rSCAN predicts that hexagonal AlB$_{2}$ (P6/mmm) (under biaxial strain of +0.75% in the (10$\bar{1}$0) plane) has a cell volume per atom of 8.5 Å³ per atom. DFT (LDA) predicts that tetragonal Zn$_{4}$ZrP$_{2}$Bi$_{2}$ (P4/mmm) has a cell volume per atom of 21.2 Å³ per atom. DFT (PBE) predicts that tetragonal LuPrSn$_{6}$ (P4/mmm) (under biaxial strain of -0.8% in the (001) plane) has a cell volume per atom of 26.2 Å³ per atom. DFT (PBE) gives MgCuPBr (P4/mmm) a cell volume per atom of 18.9 Å³ per atom. rigid-ion Morse (force field) predicts that orthorhombic Ba$_{2}$ZrTiO$_{6}$ (Amm2) (under biaxial strain of -2% in the (100) plane) (remark: doubtful) has a cell volume per atom of 13.5 Å³ per atom. DFT (PBE) gives Ti2WMoSi4 (Pm) (+3% biaxial strain in the (001) plane) a cell volume per atom of 15.1 Å³ per atom. MACE-MPA-0 (machine-learned potential) gives trigonal GaAl$_{2}$B$_{3}$As$_{6}$ (P3m1) a cell volume per atom of 18.6 Å³ per atom. revPBE+D3(BJ) gives 2H-CuInO$_{2}$ a cell volume per atom of 13.9 Å³ per atom. Experimentally, CuInO2 (R-3m) has a volume of 13.60 Å³/atom (diffraction).